When Zn₄GeSi₃N₈ in P4̄ is calculated with r2SCAN, the a is 4.471 Å and the c-axis lattice parameter is 8.413 Å.
When a P-for-Se substitution (P(Se)) in ordered ZnS₀.₅Se₀.₅ in R3m (on 1 of 7 sublattice sites) is calculated with PBEsol, the a is 3.855 Å, the c-axis lattice parameter is 19.13 Å, the average distance from the dopant site to its 4 nearest neighbors is 2.288 Å and the ΔV/V (per-atom volumes) is -0.997 %.
When V₂AlO₄ in I4₁/amd is calculated with PBE, the a is 5.841 Å and the c-axis lattice parameter is 8.320 Å.
As measured, KCo2In9 (P6/mmm) has a = 8.791, c = 4.236 Å (293 K, diffraction). When KCo₂In₉ in P6/mmm is calculated with PBEsol, the a is 8.700 Å, the c-axis lattice parameter is 4.183 Å, the density is 7.207 g/cc, the mean nearest-neighbour distance is 2.763 Å and the mean bond length at the Co site for 9-fold coordination is 2.705 Å.
In experiments on C (P63/mmc), a = 2.46, c = 6.7 Å (graphite, 300 K) and the density is 2.25 g/cm³ (hexagonal, 293 K). When graphite (C) in P63/mmc is calculated with rev-vdW-DF2, the a is 2.465 Å, the c-axis lattice parameter is 6.603 Å, the density is 2.296 g/cc, the mean nearest-neighbour distance is 1.423 Å and the mean interlayer d-spacing is 3.302 Å.
We ran PBE on a vanadium-for-Nb substitution in TaNbRu₅Co in Immm (on 1 of 4 sublattice sites) and found that its a is 5.447 Å, its lattice parameter b is 5.454 Å, its c-axis lattice parameter is 7.677 Å, its average distance from the dopant site to its 12 nearest neighbors is 2.668 Å and its ΔV/V (per-atom volumes) is -0.857 %.
We ran PBE on a Te-for-Bi substitution (Te(Bi)) in Ga₂SbBi in R3m (Te doping level: 25%) and found that its a is 4.482 Å, its c-axis lattice parameter is 22.11 Å, its average distance from the dopant site to its 4 nearest neighbors is 2.821 Å and its ΔV/V (per-atom volumes) is 1.051 %.
When ordered Zr₀.₅Ti₀.₅Si in Pmn2₁ is calculated with PBEsol, the a is 3.702 Å, the lattice parameter b is 6.697 Å, the c-axis lattice parameter is 5.139 Å, the density is 5.090 g/cc, the mean nearest-neighbour distance is 2.526 Å and the shortest interatomic contact is 2.428 Å.
We ran r2SCAN+D3(BJ) on MoSSe in P6̄m2 and found that its a is 3.232 Å and its c-axis lattice parameter is 12.68 Å.
We ran PBE+D3(BJ) on a Sb-for-S substitution (Sb(S)) (next to 3 Ga) in ordered In₀.₅Ga₀.₅S in R3m (Sb doping level: 25%) and found that its a is 3.734 Å, its c-axis lattice parameter is 24.93 Å, its average distance from the dopant site to its 3 nearest neighbors is 2.746 Å and its ΔV/V (per-atom volumes) is 6.164 %.
When a C-for-N substitution (C(N)) (site 4 of 4) in ScAl₅N₆ in R3 (on 1 of 12 sublattice sites) is calculated with PBE, the a is 5.624 Å, the c-axis lattice parameter is 14.95 Å, the average distance from the dopant site to its 4 nearest neighbors is 2.042 Å and the ΔV/V (per-atom volumes) is 1.092 %.
We ran PBEsol on GeSiO4 in C2 and found that its a is 12.46 Å, its lattice parameter b is 4.990 Å, its c-axis lattice parameter is 8.846 Å, its density is 2.759 g/cc, its mean nearest-neighbour distance is 1.667 Å and its cell angle beta (conventional cell) is 133.9 degrees.
We ran PBE on a Sn-for-Cr substitution (Sn(Cr)) in CuAlCr₄S₈ in I4̄m2 (on 1 of 8 sublattice sites) and found that its a is 7.106 Å, its c-axis lattice parameter is 10.04 Å, its average distance from the dopant site to its 6 nearest neighbors is 2.611 Å and its ΔV/V (per-atom volumes) is 2.430 %.
When Be₄CuZn in F4̄3m is calculated with PBE, the a is 6.097 Å.
We ran PBEsol on Na₄Au₂CSe in Amm2 and found that its a is 5.675 Å, its lattice parameter b is 8.580 Å and its c-axis lattice parameter is 6.614 Å.
When a slab model of the (101̄0) surface of Al (film thickness ~7 Å) is calculated with PBE, the a is 2.831 Å, the lattice parameter b is 4.791 Å, the mean nearest-neighbour distance is 2.831 Å and the out-of-plane distance between the outermost atoms is 5.723 Å.
When CaCd₂Zn₅O₈ in P3m1 is calculated with PBEsol, the a is 3.359 Å and the c-axis lattice parameter is 21.95 Å.
When InGaAlN₃ in P2₁ is calculated with LDA, the a is 5.611 Å, the lattice parameter b is 5.232 Å, the c-axis lattice parameter is 5.615 Å, the density is 5.892 g/cc, the mean nearest-neighbour distance is 1.929 Å and the cell angle beta (conventional cell) is 119.9 degrees.
Measurements on Te (P3221) find a = 4.457, c = 5.929 Å (hexagonal (A8), 293 K) and a density of 6.24 g/cm³ (hexagonal-rhombohedral, metallic). When Te-I is calculated with LDA, the a is 4.285 Å, the c-axis lattice parameter is 5.935 Å, the density is 6.736 g/cc, the mean nearest-neighbour distance is 2.910 Å and the shortest interatomic contact is 2.910 Å.
When Sn2GeSi3N8 in C2 is calculated with PBE, the a is 9.721 Å, the lattice parameter b is 6.924 Å and the c-axis lattice parameter is 6.826 Å.
When Zr2CN in P4/mmm is calculated with PBEsol, the a is 3.262 Å and the c-axis lattice parameter is 4.605 Å.
When Nb2CIn (P63/mmc) is measured, a = 3.17, c = 14.37 Å. We ran r2SCAN on Nb₂CIn MAX phase and found that its a is 3.187 Å and its c-axis lattice parameter is 14.41 Å.
Measurements on NbFe2 (P63/mmc) find a = 4.838, c = 7.885 Å (C14 Laves, powder XRD). We ran PBEsol on C14 Laves phase NbFe2 in P63/mmc (remark: doubtful) and found that its a is 4.716 Å, its c-axis lattice parameter is 7.755 Å, its density is 9.098 g/cc, its mean nearest-neighbour distance is 2.466 Å and its shortest interatomic contact is 2.299 Å.
When a Sn-for-Fe substitution (Sn(Fe)) in monoclinic FePO₄ (on 1 of 4 sublattice sites) is calculated with PBEsol, the a is 5.570 Å, the lattice parameter b is 7.570 Å, the c-axis lattice parameter is 9.334 Å, the average distance from the dopant site to its 5 nearest neighbors is 2.012 Å and the ΔV/V (per-atom volumes) is 1.801 %.